Computed values

- Sn3GeO8 (space group Pmmm): DFT-PBEsol volume 11.5 Å³ per atom
- Al2PCl (space group Pmn21): DFT-PBE (remark: doubtful) volume 27.3 Å³ per atom
- Na6ZnSn2 (space group C2/m), -2.4% biaxial strain in the (010) plane: DFT (LDA) volume 24.7 Å³ per atom [experiment: unstrained Na6ZnSn2 (C2/m): volume = 28.26 Å³/atom (293 K, diffraction)]
- Ge2Si5 (space group Imma): DFT-PBE volume 21.3 Å³ per atom
- Hf2Ti2C3N (space group R-3m), +2% biaxial strain in the (0001) plane: DFT-PBEsol volume 11.2 Å³ per atom
- Te (space group P3121): DFT-PBEsol volume 31.7 Å³ per atom [experiment: volume = 34.00 Å³/atom (diffraction)]
- SiSn (space group P63/mmc): MACE-MPA-0 (machine-learned potential) volume 23.1 Å³ per atom
- InGaSb2 (space group P3m1): DFT (LDA) volume 30.7 Å³ per atom